Simulation summary

crystal & space group & system & method & remark & result & observed \\
\hline
tetragonal BaLi$_2$AgZn intermetallic & I4mm & - & DFT-LDA & - & DOS within ~0.2 eV of E$_F$ 0.554 states/eV per atom & - \\
tetragonal AuCuZnAl intermetallic & P4mm & - & HISS+SOC & - & theoretical bandgap 0.0 eV & - \\
NaCl-type gallium telluride & - & - & PET-OMAD-S (machine-learned potential) & without LO-TO splitting & highest optical phonon frequency at Γ 81 cm^-1 & GaTe (C2/m): highest zone-centre phonon = 284 cm⁻¹ (Raman scattering) \\
monoclinic WNbS$_2$TeSe & Pm & - & LAK & doubtful: it includes the strain energy of another functional's geometry & mixing energy relative to WNbS$_2$Se$_2$ and WNbS$_2$Te$_2$ in the R3m structure -5.487 meV/atom & - \\
hexagonal zirconium aluminum carbide (Zr$_3$AlC$_2$) & P6$_3$/mmc & cell parameters taken from Ti$_3$AlC$_2$ & HSE06 hybrid DFT & - & theoretical bandgap 0.0 eV & - \\
tetragonal strontium palladium zinc nitride (Sr$_2$PdZnN) & P4/mmm & - & DFT-LDA & - & heat of formation -0.5 eV/atom & - \\
hexagonal tin diselenide (SnSe$_2$) & P6$_3$/mmc & - & PBEsol+D3(BJ) & - & DOS within ~0.2 eV of E$_F$ 0.390 states/eV per atom; E − E_1T 175.3 meV/atom & - \\
trigonal TiV$_2$CN$_2$ & P3m1 & cell parameters taken from TiW$_2$CN$_2$ & r2SCAN meta-GGA & - & magnetic moment per atom 0.3 Bohr magnetons per atom & - \\
tetragonal V$_5$RuGa$_2$ intermetallic & P$\bar{4}$m2 & - & PET-OMAD-S (machine-learned potential) & - & bulk modulus K 184 GPa & - \\
CrNi2 & Cmcm & - & r2SCAN meta-GGA & without LO-TO splitting & highest optical phonon frequency at Γ 318 cm^-1 & - \\
hexagonal SnCu intermetallic & P6/mmm & - & r2SCAN meta-GGA & - & DOS within ~0.2 eV of E$_F$ 0.387 states/eV per atom; E − E(P63/mmc) 107.7 meV/atom & - \\
hexagonal molybdenum phosphide & - & biaxial ε$_∥$ = +1%, (0001) plane & HSE06 hybrid DFT & - & cell volume per atom 14 Å^3/atom & unstrained MoP (P-6m2): volume = 14.35 Å³/atom (diffraction) \\
orthorhombic zinc metagermanate (ZnGeO$_3$) & Amm2 & uniaxial strain ∥ [010]: +0.8% & r2SCAN meta-GGA & without LO-TO splitting & highest optical phonon frequency at Γ 838 cm^-1 & - \\
cubic cesium potassium cobalt hydride (Cs$_2$KCoH$_6$) & Fm$\bar{3}$m & - & MACE-MPA-0 (machine-learned potential) & - & cell volume per atom 16 Å^3/atom & - \\
Ag2ZnGeS4 & I-42m & - & DFT (PBEsol) & - & stiffness matrix element C13 62.77 GPa; stiffness matrix element C33 101.9 GPa; stiffness matrix element C44 29.25 GPa; polycrystalline Poisson's ratio ν (Hill average) 0.359; v$_L$ (polycrystal) 4.549 km/s; v$_t$ (polycrystal) 2.133 km/s & - \\
monoclinic NbRu$_2$RhAl$_2$ intermetallic & P2/m & - & r2SCAN meta-GGA & - & unit-cell edge length a 4.316 Å; b lattice parameter 3.129 Å; c 6.671 Å; density 8.805 g/cm^3; average nearest-neighbor distance 2.615 Å; average distance between Nb and its 8 nearest neighbours 2.636 Å & - \\
orthorhombic magnesium zinc selenide (MgZn$_2$Se$_3$) & Pmn2$_1$ & - & PET-MAD-S 1.6 (machine-learned potential) & - & bulk modulus K 56 GPa & - \\
Li3CeBi2 & P-3m1 & - & r2SCAN meta-GGA & without LO-TO splitting & highest optical phonon frequency at Γ 352 cm^-1 & - \\
orthorhombic magnesium gallate (MgGa$_2$O$_4$) & Cmcm & - & PBE0-1/3 & - & cell volume per atom 9 Å^3/atom & - \\
rhombohedral ordered Mg$_{0.5}$Cd$_{0.5}$S & R3m & biaxial ε$_∥$ = +0.75%, (0001) plane & r2SCAN meta-GGA & - & cell volume per atom 24 Å^3/atom & - \\
A15 Nb3Pt & Pm-3n & - & SCAN & doubtful: it includes the strain energy of another functional's geometry & heat of formation -0.6 eV/atom & - \\
In4AsPSb2 & I-4 & - & HSE06 hybrid DFT & - & theoretical lowest direct band-gap energy E$_{dir}$ 0.487 eV & - \\
M'-lutetium tantalate & P2/c & - & DFT (PBEsol) & - & theoretical lowest direct band-gap energy E$_{dir}$ 4.372 eV & - \\
tetragonal Ba$_2$InO$_3$F & P4/nmm & biaxial ε$_∥$ = +2%, (001) plane & DFT (PBEsol) & without LO-TO splitting & highest optical phonon frequency at Γ 567 cm^-1 & - \\
hexagonal SrPt$_3$Zn$_2$ intermetallic & P6/mmm & - & PBEsol+SOC & doubtful: it includes the strain energy of another functional's geometry & heat of formation -0.7 eV/atom & - \\
orthorhombic PbCd$_3$Se$_3$Te & Pmm2 & biaxial ε$_∥$ = +3%, (010) plane & HSE06 hybrid DFT & - & theoretical bandgap 1.6 eV & - \\
tetragonal KTlH$_2$Br$_4$ & I422 & - & DFT (PBEsol) & - & static dielectric constant ε$_0$ 14 & - \\
tetragonal magnesium cadmium zinc oxide (Mg$_2$CdZnO$_4$) & I$\bar{4}$2m & biaxial ε$_∥$ = +2.4%, (001) plane & r2SCAN+D3(BJ) & without LO-TO splitting & highest optical phonon frequency at Γ 534 cm^-1 & - \\
orthorhombic RhNiAg$_4$ intermetallic & Pmmm & cell parameters taken from RhPdAg$_4$ & r2SCAN meta-GGA & doubtful & minimum optical phonon frequency ω$_{min}$ at the Γ point (imaginary modes negative) 46.96 cm^-1 & - \\
tetragonal ordered Sr$_{0.8}$Ba$_{0.2}$S & I4/mmm & - & WC & - & electron effective mass 0.40 m_0 & - \\
orthorhombic Pb$_2$Sb$_2$O$_4$BrCl & Amm2 & uniaxial strain ∥ [001]: +1.6% & r2SCAN meta-GGA & - & cell volume per atom 20 Å^3/atom & - \\
hexagonal Zr$_3$CN$_2$ & P$\bar{6}$2m & - & r2SCAN+D3(BJ)-ATM & - & DOS within ~0.2 eV of E$_F$ 0.539 states/eV per atom & - \\